Computed values

r2SCAN gives bismuthinite (bismuth sulfide) an effective isotropic Young modulus Y of 33.5 GPa, a ν_iso of 0.299, a c11 of 28.6 GPa, a c12 of 15.9 GPa, a c13 of 13.5 GPa and a c33 of 58.0 GPa. Experimentally, it has a Young's modulus of 41.5 GPa.